In the lab, unstrained BP (F-43m) shows a static permittivity of 11. At the SOGGA11 level, wurtzite BP [P63mc] (-3.6% uniaxial strain along [0001]) shows a static dielectric constant κ of 9.6. According to HSE, ScBiO3 [R-3] (at 2 GPa) has a calculated minimum direct band gap of 3.396 eV. At the r2SCAN+rVV10 level, Mg3ZnSe4 [I-42m] shows a ΔH_f of -1.28 eV atom⁻¹. According to r²SCAN, YScIn2N4 [P4mm] (-2% uniaxial strain along [001]) has a lattice parameter along the a axis of 3.362 Å, a c lattice constant of 9.094 Å, a crystallographic density D_x of 6.779 g/cc, a mean nearest-neighbour distance of 2.230 Å, a smallest first-neighbour distance of nitrogen of 2.189 Å and a d_max from N to its first coordination shell of 2.402 Å. According to r2SCAN+rVV10, Nb4Au3 [P6/mmm] (at the lattice parameters of Nb4Cu3) (remark: doubtful) has a DOS within ~0.2 eV of E_F of 0.698 states/eV per atom. According to HSE, CdPbC4N4S4 [C2] has a crystallographic density D_x of 2.944 g/cc, a mean nearest-neighbour distance of 1.486 Å, a lattice parameter along the a axis of 14.55 Å, a b of 5.680 Å, a c lattice constant of 7.550 Å and a cell angle beta (conventional cell) of 93.68 °. According to PET-OMat-S (machine-learned potential), CaYPt2 [P4/mmm] (uniaxially strained by +1.5% along [001], zero transverse strain) has a lowest optical phonon frequency at Γ (imaginary shown as negative) of 65.15 cm⁻¹. At the DFT-LDA level, LaAuZnSb2 [P3m1] shows a volume per atom of 26.2 Å³/atom. At the r²SCAN level, BaNiZnAs2 [I-4m2] shows a ΔH_f of -0.70 eV atom⁻¹. At the HSE level, CuVO3 [Cmcm] (remark: doubtful) shows a calculated minimum direct band gap of 1.325 eV. At the GGA-PBEsol level, CaMgTl2Br5Cl [P1] shows a mean interatomic distance between bromine and its 2 nearest neighbouring atoms of 2.758 Å. At the HSE level, ZnGaNO [Pmc21] shows a calculated minimum direct band gap of 2.645 eV. At the PET-MAD-S 1.6+D3(BJ) (machine-learned potential) level, Be2F3I [Cm] shows a bulk elastic modulus of 14 GPa. Experiment gives SiO2 (P42/mnm) an optical gap of 8.75 eV (single crystal, 290 K, optical absorption threshold). According to r2SCAN+D3(BJ), SiO2 [P-3m1] has a calculated minimum direct band gap of 7.584 eV. According to GGA-PBEsol, Ga4Al3NAs6 [R3m] has a ΔH_f of -0.29 eV atom⁻¹. At the PET-OMat-S (machine-learned potential) level, Pt2NiRu5 [I4/mmm] shows a bulk elastic modulus of 268 GPa. At the r2SCANh level, SrCa2As2 [P-3m1] shows a calculated VBM–CBM gap of 2.38 eV. At the HISS level, SrCuGe3 [I4mm] shows a DOS within ~0.2 eV of E_F of 0.175 states/eV per atom. According to rVV10, VZrS3Te [P3m1] has a crystallographic density D_x of 4.429 g/cc, a mean nearest-neighbour distance of 2.546 Å, a lattice parameter along the a axis of 3.622 Å, a c lattice constant of 12.08 Å and a ⟨d_NN⟩ (V site, 3-fold coordination) of 2.374 Å. At the SevenNet-0 (machine-learned potential) level, ScMgPt2Al [I-4m2] shows a ΔH_f of -0.91 eV atom⁻¹. At the vdW-DF-C09 level, Cu3Au-type Pt3Ni (remark: doubtful) shows a spin polarisation in the vicinity of the Fermi level of -43.85 %. At the GGA-PBEsol level, HfRhPdSn [F-43m] (at the lattice parameters of HfRhNiSn) shows a mean nearest-neighbour distance of 2.741 Å and a ⟨d_NN⟩ (Pd site, 8-fold coordination) of 2.741 Å. According to r2SCAN+D3(BJ)-ATM, KICl2 [P63/mmc] has a mean high-frequency relative permittivity of 2.644, an isotropically averaged refractive index n(λ → ∞) of 1.626 and a birefringence Δn (n_e − n_o) of 0.479. According to HISS, YNi2Si2 [I4/mmm] has a DOS within ~0.2 eV of E_F of 0.379 states/eV per atom. At the GGA-PBEsol level, Na2La4Ta2S11O [P1] (at p = 4.5 GPa) shows a volume per atom of 20.4 Å³/atom. According to rVV10, TiMo2S5Se [P3m1] has a bulk elastic modulus of 53 GPa. At the r2SCAN+rVV10 level, antiperovskite Mn3PtN [Pm-3m] (on the lattice of Mn3CuN) shows a DOS within ~0.2 eV of E_F of 0.410 states/eV per atom, a spin polarisation in the vicinity of the Fermi level of -18.30 % and a largest single-site spin moment (m_max) of 3.305 Bohr magnetons. At the r²SCAN level, BaPdZnIn [R3m] (remark: without LO-TO splitting) shows an ω_max(Γ) of 178 cm⁻¹. At the HSE level, La2NiCuC [P4/mmm] shows a ΔH_f of -0.19 eV atom⁻¹. At the LC-ωPBE level, MgC2 [P42/mnm] shows a calculated VBM–CBM gap of 8.93 eV. According to GGA-PBEsol, Ir2ZnSi [P4/mmm] has a volume per atom of 13.2 Å³/atom. At the r2SCAN+D3(BJ) level, SbAsSSe2 [C2/m] shows a volume per atom of 24.3 Å³/atom.